When Nb3MoS8 [Pmm2] (+2% uniaxial strain along [001]) is calculated with rev-vdW-DF2, the a is 3.270 Å, the b-axis length is 12.11 Å, the c-axis lattice parameter is 5.817 Å, the density is 4.549 g/cm^3, the average nearest-neighbor distance ⟨d_NN⟩ is 2.454 Å and the distance from niobium to the closest atom in its first coordination shell is 2.460 Å.

When TaNbN [P31m] is calculated with DFT-r2SCAN, the a is 5.299 Å, the c-axis lattice parameter is 4.958 Å, the density is 11.89 g/cm^3 and the average nearest-neighbor distance ⟨d_NN⟩ is 2.152 Å.

When Pb2HfZrO6 [Amm2] (at 12 GPa) is calculated with DFT-PBE, the a is 8.121 Å, the b-axis length is 5.783 Å, the c-axis lattice parameter is 5.827 Å, the density is 9.469 g/cm^3, the average nearest-neighbor distance ⟨d_NN⟩ is 2.088 Å and the average Pb-site bond length (12 nearest neighbors) is 2.908 Å.

We ran PET-OMat-S (machine-learned potential) on Zr3Si3N8 [P-6] and found that its lowest optical-branch frequency at the BZ center (negative for an imaginary mode) is -111.7 1/cm.

We ran DFT-HSE06 on a 2D slab of GeSe and found that its computed minimum direct band gap is 1.540 eV.

We ran DFT-r2SCAN on NbWAl10 [R-3] (-1% uniaxial strain along [0001]) and found that its atomic volume is 15 Å³/atom.

When cubic HgF2 is calculated with r2SCAN+D3(BJ), the computed E_g is 1.7 eV.

We ran DFT-PBEsol on TiIrSi [Pnma] and found that its atomic volume is 14 Å³/atom.

When Nd2CuO4 [I4/mmm] (+0.75% uniaxial strain parallel to [001]) is calculated with MACE-MPA-0 (machine-learned potential), the elastic strain energy is 0.447 meV per atom and the applied uniaxial stress (σ > 0 for tension) is 1.366 GPa.

We ran DFT-PBEsol on a 2D slab of ordered AlSe0.5S0.5 (under an in-plane biaxial strain of +1%) and found that its average nearest-neighbor distance ⟨d_NN⟩ is 2.390 Å, its thickness d from the bottommost to the topmost atom is 4.794 Å, its distance from selenium to the closest atom in its first coordination shell is 2.433 Å and its maximum first-shell bond length around selenium is 2.433 Å.

When Pb3HfTi2O9 [Cmmm] is calculated with rSCAN (remark: doubtful: it includes the strain energy of another functional's geometry), the enthalpy of formation is -2.7 eV atom⁻¹.

When Ta2NbCo9 [P4/mmm] (+1.5% uniaxial strain parallel to [110]) is calculated with SevenNet-0 (machine-learned potential), the elastic strain energy is 1.450 meV per atom and the applied uniaxial stress (σ > 0 for tension) is 2.494 GPa.

In the lab, BaCl2 (Pnma) shows a = 7.878, b = 4.731, c = 9.415 Å (diffraction, on the paper's own axes). In the lab, unstrained BaCl2 (Pnma) shows a density of 3.856 g/cm³ (listed as specific gravity). When BaCl2 [Pnma] (-3.6% biaxial strain in the (001) plane) is calculated with DFT-PBEsol, the a is 7.482 Å, the b-axis length is 4.507 Å, the c-axis lattice parameter is 9.637 Å, the density is 4.256 g/cm^3, the average nearest-neighbor distance ⟨d_NN⟩ is 3.055 Å and the distance from barium to the closest atom in its first coordination shell is 3.019 Å.

We ran RPBE on GePbCSn [P3m1] (+3% (0001) biaxial strain) and found that its atomic volume is 27 Å³/atom.

We ran PET-MAD-S 1.6 (machine-learned potential) on TaSi3C4 [P3m1] (remark: without LO-TO splitting) and found that its maximum zone-center phonon frequency (no LO-TO splitting) is 846 1/cm.

We ran DFT-PBE on Ta3Fe5B2 [P4/mbm] and found that its enthalpy of formation is -0.4 eV atom⁻¹.

As measured, HgTe (F-43m) has a shear modulus of 14.7 GPa and a Young's modulus of 39.4 GPa (290 K, Hill average from single-crystal stiffnesses). We ran DFT (LDA) on NaCl-type HgTe and found that its D(E) averaged from about 0.2 eV below to about 0.2 eV above E_F is 0.536 states/eV per atom, its Fermi velocity averaged over the Fermi surface is 9.303 10⁵ m/s, its G_VRH is 23.58 GPa, its E_VRH is 63.26 GPa, its stiffness matrix element C11 is 114.9 GPa and its stiffness matrix element C12 is 42.44 GPa.

We ran PBE+D3(BJ) on Sn4Se5S3 [Cm] (+4.5% uniaxial strain along [001], other dimensions held) and found that its lowest optical-branch frequency at the BZ center (negative for an imaginary mode) is 58.64 1/cm.

When Ta3VC4 [Pm-3m] (lattice parameters set to Hf3VC4 values) is calculated with DFT-PBEsol (remark: doubtful), the stiffness matrix element C11 is 518.6 GPa, the largest local spin magnetic moment μ_spin is 0.240 Bohr magnetons, the polycrystalline Poisson's ratio ν (Hill average) is 0.178 and the speed of sound (longitudinal, polycrystalline) is 6.404 km s⁻¹.

When ordered Hg0.5Zn0.5Se0.5Te0.5 [R3m] is calculated with Stillinger-Weber (force field), the stiffness matrix element C44 is 20.18 GPa, the polycrystalline Poisson's ratio ν (Hill average) is 0.329, the speed of sound (longitudinal, polycrystalline) is 3.414 km s⁻¹, the transverse wave speed c_T in a polycrystalline solid is 1.725 km s⁻¹ and the elastic Debye temperature θ_D is 189.2 K.

When W2S3Te [Pmc21] is calculated with PBE+D3(BJ) (remark: without LO-TO splitting), the maximum zone-center phonon frequency (no LO-TO splitting) is 412 1/cm.

When Mg3BiH3 [Pm-3m] is calculated with DFT-PBEsol, the computed E_g is 1.0 eV.

We ran DFT (LDA) on TaNbCN [R3m] and found that its D(E) averaged from about 0.2 eV below to about 0.2 eV above E_F is 0.294 states/eV per atom and its Fermi velocity averaged over the Fermi surface is 7.633 10⁵ m/s.

We ran DFT-PBEsol on HfZrTiN3 [P3m1] and found that its atomic volume is 11 Å³/atom.

We ran WC on Mo4N3 [I4/mmm] and found that its D(E) averaged from about 0.2 eV below to about 0.2 eV above E_F is 0.882 states/eV per atom.

We ran SevenNet-0 (machine-learned potential) on ordered Ta0.5Nb0.5N [P-3m1] and found that its lowest optical-branch frequency at the BZ center (negative for an imaginary mode) is 72.40 1/cm.

We ran PBE+D3(BJ) on ordered InSe0.5S0.5 [P3m1] (pressurized to 3 GPa) (remark: without LO-TO splitting) and found that its maximum zone-center phonon frequency (no LO-TO splitting) is 292 1/cm.

When Ga2AlP3 [Cmc21] (56% unlike-species pairs, Cmc21 ordering) is calculated with DFT-PBEsol, the E_rel (reference: Cmc21 ordering, 44% unlike pairs) is 0.759 meV per atom.

When ordered PtGe0.5Si0.5 [Pm] (pressurized to 6 GPa) is calculated with DFT-PBEsol, the atomic volume is 15 Å³/atom.

When B3N2P [Cm] is calculated with rev-vdW-DF2 (remark: without LO-TO splitting), the maximum zone-center phonon frequency (no LO-TO splitting) is 1186 1/cm.

When SrCaGaSbO6 [I-4] is calculated with MACE-MPA-0 (machine-learned potential) (remark: without LO-TO splitting), the maximum zone-center phonon frequency (no LO-TO splitting) is 730 1/cm.

We ran DFT-PBE on Ba2TiSnO6 [Pmm2] (pressurized to 6 GPa) (remark: doubtful) and found that its hole conductivity effective mass (directional harmonic mean) is 1.091 m0.